Calculated properties

Task: estimate the LDA result for monoclinic NiCdPd10 in C2/m, monoclinic.
Answer: calculated Eg 0.00 eV

Task: estimate the r²SCAN result for a Sc-on-Ca substitution (Sc_Ca) in tetragonal FeIrCaGe2 in I-4m2, tetragonal (sublattice concentration 1/5).
Answer: a 4.030 Å, c-axis lattice parameter 10.65 Å, average nearest-neighbor distance at the 16-coordinate dopant site 3.213 Å and lattice volume change on a per-atom basis -1.642 %

Q: What does HSE give for a (110)-oriented surface of tetragonal Zn2PdTa in P4/mmm, tetragonal (10.1 Å thin film)?
A: The calculated Eg is 0.00 eV.

Q: What does r²SCAN give for a Ga-on-In substitution (Ga_In) (site 2 of 2) in tetragonal In3ZrSc12 in P4/mmm, tetragonal (sublattice concentration 1/6)?
A: The a is 4.504 Å, the c-axis lattice parameter is 18.31 Å, the average nearest-neighbor distance at the 12-coordinate dopant site is 3.169 Å and the lattice volume change on a per-atom basis is -1.114 %.

Q: What does rVV10 give for a (001)-oriented surface of monoclinic BaTeSe2 in C2/c, monoclinic (14.4 Å thin film)?
A: The electron affinity (EA) is 4.42 eV.

Task: estimate the r²SCAN result for tetragonal MgSr8 in I4/mmm, tetragonal.
Answer: density of states N(E) averaged over approximately EF ± 0.4 eV 1.179 states/eV per atom

Q: What does HSE give for a (110)-oriented surface of tetragonal HgSb2 in I41/amd, tetragonal (4.1 Å thin film) (remark: doubtful: it includes the strain energy of another functional's geometry)?
A: The surface energy γ is 0.01 J m-2.

Q: What does HSEsol give for a Zr-on-Ca substitution (Zr_Ca) in tetragonal Al5RhCa in P4/mmm, tetragonal (sublattice concentration 1/4)?
A: The density of states N(E) averaged over approximately EF ± 0.4 eV is 0.241 states/eV per atom.

Q: What does r²SCAN give for a (100)-oriented surface of monoclinic Sc5SiS5 in C2/m, monoclinic (11.0 Å thin film)?
A: The density of states N(E) averaged over approximately EF ± 0.2 eV is 0.337 states/eV per atom.

Task: estimate the MS-B86bl result for a neutral Cd-on-Te antisite (next to 2 Cd and 2 Zn) in Cd4ZnSeTe4 in I-4m2 (30-atom cell).
Answer: calculated gap between the highest occupied and lowest unoccupied levels 0.368 eV

Task: estimate the r2SCAN+D3(BJ)-ATM result for neutral antisite Br on the Cl sublattice (Br_Cl) in a sheet of AgBrCl (36-atom simulation cell).
Answer: density of states N(E) averaged over approximately EF ± 0.4 eV 0.769 states/eV per atom

Q: What does r²SCAN give for a (11-20)-oriented surface of trigonal Co3Ru5 in P3m1, trigonal (4.0 Å thin film)?
A: The magnetic moment per atom is 1.15 Bohr magnetons per atom.

Q: What does LAK give for the (001) surface of Ru2GeSi in P21 (9.5 Å film)?
A: The VBM depth below vacuum is 4.53 eV.

Task: estimate the r2SCAN+rVV10 result for a neutral Ti vacancy in Ti6NO in R-3 (32-atom cell, from the pure elements).
Answer: defect formation energy 3.45 eV

Q: What does TM give for a W-on-Zr substitution (W_Zr) in monoclinic NiTi2ZrSi4 in Pm, monoclinic (sublattice concentration 1/4) (remark: doubtful: the average over energy may be far from the value at the Fermi level itself, and can even change the other way)?
A: The density of states N(E) averaged over approximately EF ± 0.4 eV is 0.541 states/eV per atom.

Task: estimate the r²SCAN result for a Ga-on-Si substitution (Ga_Si) in trigonal Al5Si in P31m, trigonal (sublattice concentration 1/12).
Answer: lattice volume change on a per-atom basis 0.409 %

Task: estimate the r2SCAN-L result for a (101)-oriented surface of tetragonal Al5Co4Ta in P4/mmm, tetragonal (8.3 Å thin film).
Answer: density of states N(E) averaged over approximately EF ± 0.2 eV 0.672 states/eV per atom

Task: estimate the N12 result for a neutral vacancy on the B sublattice (V_B) (site 4 of 6) in monoclinic NiCoFeB3 in Cm, monoclinic (36-atom simulation cell).
Answer: density of states N(E) averaged over approximately EF ± 0.4 eV 0.521 states/eV per atom, spin polarization near the Fermi level -10.14 % and largest single-site spin moment (m_max) 0.853 μB

Q: What does r2SCAN+rVV10 give for rhombohedral IrBa in R-3m, rhombohedral (remark: doubtful)?
A: The spin polarization near the Fermi level is -19.38 %.

Task: estimate the GGA-PBEsol result for a (110)-oriented surface of monoclinic AgPd8Te2 in C2/m, monoclinic (7.8 Å thin film).
Answer: density of states N(E) averaged over approximately EF ± 0.2 eV 0.633 states/eV per atom

Task: estimate the rVV10 result for a Mg-on-Sb substitution (Mg_Sb) in rhombohedral Sb2Se2Te in R-3m, rhombohedral (sublattice concentration 1/14) (remark: doubtful).
Answer: substitutional energy -1.44 eV

Task: estimate the GGA-PBEsol result for Co2NiCu in R3m.
Answer: a 2.461 Å, c-axis lattice parameter 24.26 Å, theoretical density 9.402 g/cm^3, avg. NN distance rNN 2.430 Å and minimum interatomic distance 2.403 Å

Task: estimate the SG4 result for MgCd5Y8Ag2 in I4/mmm.
Answer: density of states N(E) averaged over approximately EF ± 0.4 eV 0.926 states/eV per atom

Q: What does LC-ωPBE give for trigonal Pd6K6Rb6SiC11 in P31m, trigonal?
A: The calculated largest energy gap near the Fermi level is 5.866 eV and the calculated gap between the highest occupied and lowest unoccupied levels is 5.866 eV.

Q: What does r2SCAN+rVV10 give for a sheet of Hf3Ta2S2Se8 in Cm (2 layers)?
A: The density of states N(E) averaged over approximately EF ± 0.2 eV is 0.318 states/eV per atom.

Q: What does LDA give for an As-on-Sn substitution (As_Sn) (6-fold site) in monoclinic Sn2Ni3 in C2/m, monoclinic (sublattice concentration 1/12)?
A: The density of states N(E) averaged over approximately EF ± 0.4 eV is 0.585 states/eV per atom.

Task: estimate the GGA-PBEsol result for a (110)-oriented film of Al2CuAg3 (thickness: approx. 9 Å, indexing: ordered cell, substitution: Ir for outermost Ag).
Answer: avg. NN distance rNN 2.528 Å, z_max − z_min of the atomic positions 6.799 Å and minimum distance d_min from a substitution site to any atom in the rest of the slab 2.325 Å

Q: What does PET-OMAD-S (machine-learned potential) give for trigonal Zn3MgSe3Te in P3m1, trigonal?
A: The shear modulus (VRH average) is 21.18 GPa, the isotropic Young's modulus in the Voigt–Reuss–Hill (VRH) scheme is 56.18 GPa, the C11 is 84.39 GPa, the C12 is 42.17 GPa, the C13 is 33.23 GPa and the C33 is 98.98 GPa.

Q: What does HSE give for a (110)-oriented surface of tetragonal MgCa2Sr2 in I4/mmm, tetragonal (8.8 Å thin film)?
A: The calculated Eg is 0.00 eV.

Task: estimate the HSE result for V substituting for Ta in M-YTaO4 in C2/c (1 in 4).
Answer: calculated largest energy gap near the Fermi level 4.392 eV and calculated gap between the highest occupied and lowest unoccupied levels 4.392 eV
When undoped YTaO4 (C2/c) is measured, the band gap is 5.0 eV (transmittance).

Task: estimate the r²SCAN result for tetragonal Co8Mo in I4/mmm, tetragonal (remark: doubtful).
Answer: shear modulus (VRH average) 94.74 GPa, isotropic Young's modulus in the Voigt–Reuss–Hill (VRH) scheme 244.9 GPa, C11 363.1 GPa, C12 66.15 GPa, C13 162.4 GPa and C33 260.8 GPa

Task: estimate the HISS result for a (100)-oriented surface of tetragonal SnPd2BaSb in P4/nmm, tetragonal (4.7 Å thin film).
Answer: calculated Eg 0.00 eV